SnSi₄C₅ (space group #156), Si-site Ga (site 1 of 4), 1-in-16 replacement by PBEsol → unit-cell edge length a 3.175 Å, c lattice constant 13.14 Å, lattice volume change on a per-atom basis 0.587 %
Cu₃Sn (space group #194), neutral Cu on the Sn site, Cu-rich environment, 24 atoms per supercell by LDA (remark: doubtful: it includes the strain energy of another functional's geometry) → defect formation energy 0.71 eV
BN (boron nitride) (space group #187), 2D sheet, 3L by HSE06 → calculated bandgap energy 5.72 eV [lab value: BN (P-6m2): optical gap = 6.1 eV (film, 1 layer, 10 K, deep-UV reflectance and photoluminescence)]
Sn₂GeSiO₈ (space group #35), Sn-site Bi (site 1 of 2), 1-in-8 replacement by HSE06 (remark: doubtful) → calculated largest gap near EF 0.917 eV, net μ_spin per cell 1 μB